Computed values

LAK gives B3W2 (Imm2) (+1% equibiaxial strain in (100), other strain components zero) a calculated band gap of 0.00 eV. HSE06 predicts that LaO3Y (R-3) (R-3 atomic arrangement with 61% mixed pairs) (remark: doubtful: a label or description may not fit the structure that was computed) has a calculated band gap of 5.55 eV. LDA gives BaCo2Ge (P6_3/mmc) (P = 6 GPa) a calculated band gap of 0.00 eV. HSE06 gives CdHfMg2 (P4/mmm) (lattice fixed to that of TiCdMg2) a calculated band gap of 0.00 eV. HISS predicts that BaSr2Zn4 (Immm) has a calculated band gap of 0.00 eV. HSE06+D3(BJ) gives HfPtS6Ti (P3m1) a calculated band gap of 0.97 eV. r2SCANh predicts that NaBiS2 (R3m) (R3m order with 40% unlike pairs) has a calculated band gap of 2.08 eV. Experimentally, NaBiS2 (alloy, Fm-3m) has a band gap of 1.4 eV (nanostructure, optical absorption). HSEsol predicts that I6PbPd (R-3m) has a calculated band gap of 0.00 eV. HSEsol gives MoNb2S8Ta (P-6m2) a calculated band gap of 0.00 eV. HISS predicts that Ga4HfTi2 (Immm) (P = 8 GPa) has a calculated band gap of 0.00 eV. r2SCANh gives Hg3S2Se2Zn (Cmm2) (ε = -3% along [100], all other strain components zero) a calculated band gap of 0.62 eV. r2SCAN+rVV10+SOC predicts that C5RuSe5 (C2/c) (P = 8 GPa) has a calculated band gap of 0.55 eV. HSE06 predicts that Ge2MoSi4Ti2 (C222) (under biaxial strain of +1.5% in the (100) plane) has a calculated band gap of 0.00 eV. r²SCAN predicts that P4SSc5 (I4/mmm) has a calculated band gap of 0.00 eV. TASK predicts that BiNbO4 (Cmc21) (+1% uniaxial strain along [010]) has a calculated band gap of 3.15 eV. In the lab, unstrained BiNbO4 (phase not stated) shows a band gap of 2.6 eV. MN15 predicts that PbSe2Sn (Amm2) has a calculated band gap of 2.08 eV. WC gives NbV5W4 (P4/mmm) (lattice fixed to that of NbW4Mo5) a calculated band gap of 0.00 eV. PBEsol gives Cd6ZnS2Se5 (R3m) (-3.6% biaxial strain in the (0001) plane, other dimensions held) a calculated band gap of 0.59 eV. r²SCAN gives B2Y (P6/mmm) (lattice fixed to that of NpB2) a calculated band gap of 0.00 eV. As measured, unstrained B2Y (P6/mmm) has a band gap of 0 eV (metallic, no gap). HSE12s predicts that BGaN2 (P-6m2) has a calculated band gap of 2.73 eV. HSE06 gives S2SeTeZn4 (Pm) (under biaxial strain of -1.6% in the (001) plane) a calculated band gap of 1.61 eV. PBEsol predicts that HfZr2Ni4Ge2Si2 (Immm) has a calculated band gap of 0.00 eV. HSE06 gives CGe5Si10 (P3m1) (under biaxial strain of +1% in the (0001) plane) a calculated band gap of 0.00 eV. M06-SX gives SrCa2Cr3Ni3P6 (F222) (at 6 GPa) a calculated band gap of 0.00 eV. PBEsol gives mu-Fe7Nb6 a calculated band gap of 0.00 eV. r²SCAN gives GaIn4P4Sb (R3m) a calculated band gap of 0.00 eV. PBEsol predicts that ordered Si0.5Sn0.25Ge0.25 (C2/m) (remark: doubtful: a label or description may not fit the structure that was computed) has a calculated band gap of 0.00 eV. HSE06 gives HfIr2Y (P4/mmm) a calculated band gap of 0.00 eV. WC predicts that ordered Sn0.125Ge0.875 (P-4m2) has a calculated band gap of 0.00 eV. As measured, Sn0.125Ge0.875 (alloy, Fd-3m) has a band gap of 0.49 eV (film, 4 K, photoluminescence peak). HSE06 gives Pb10SSeTe8 (C2/m) a calculated band gap of 0.74 eV. GAM gives Nb4TiC3 (P63/mmc) (at 16 GPa) a calculated band gap of 0.00 eV. LDA (VWN) predicts that CdO4Sr3 (Pm-3m) has a calculated band gap of 0.53 eV.